First-principles data

Formula & Symmetry & Case & Functional & Result & experiment \\
\hline
Ruddlesden-Popper Fe$_2$Sr$_3$O$_6$ & - & - & PBE+U & lattice constant a 3.938 Å; lattice constant c 20.22 Å & - \\
YSc2AlN4 & I4/mmm & - & PBEsol & bulk modulus B 201 GPa & - \\
Ta$_2$ScYO$_8$ & P2, monoclinic & - & r²SCAN & formation energy per atom -3.54 eV/atom & - \\
orthorhombic NiGe & Pnma, orthorhombic & +1.6% axial strain in the [100] direction & r²SCAN & density of electronic states g(E) within roughly 0.2 eV on either side of the Fermi level 0.297 states/eV per atom; total energy per atom referenced to zero strain 1.802 meV/atom; uniaxial normal stress (compression negative) 2.719 GPa & - \\
TaBiSe$_4$ & P-6m2, hexagonal & under biaxial strain of +1.5% in the (0001) plane & WC & density of electronic states g(E) within roughly 0.2 eV on either side of the Fermi level 0.783 states/eV per atom & - \\
C$_3$Si & P-4m2, tetragonal & - & PBEsol & ρ 3.350 g/cc; mean nearest-neighbor separation 1.686 Å; lattice constant a 2.785 Å; lattice constant c 4.099 Å; average C-site bond length (4 nearest neighbors) 1.702 Å & - \\
Ta$_2$O$_5$ & Cmmm, orthorhombic & under biaxial strain of -1.2% in the (001) plane & LDA & atomic volume 13.1 Å³/atom & unstrained Ta2O5 (Pmmm): volume = 12.73 Å³/atom (diffraction) \\
Na$_6$GeS & P-6m2, hexagonal & - & CHGNet 0.3.0 (machine-learned potential) & atomic volume 24.9 Å³/atom & - \\
GeSi$_2$O$_6$ & C222, orthorhombic & - & r2SCAN+rVV10 & theoretical band gap 5.33 eV & - \\
MoC$_2$ & P6$_2$22, hexagonal & - & MS2 & density of electronic states g(E) within roughly 0.2 eV on either side of the Fermi level 0.352 states/eV per atom & - \\
V$_2$BiTaLi$_4$O$_{12}$ & R3, rhombohedral & +2.4% biaxial strain parallel to (0001), zero out-of-plane strain & PBEsol & theoretical minimum vertical band gap 1.511 eV & - \\
Ca6CP2Te & P4/mmm & - & PBEsol & atomic volume 29.0 Å³/atom & - \\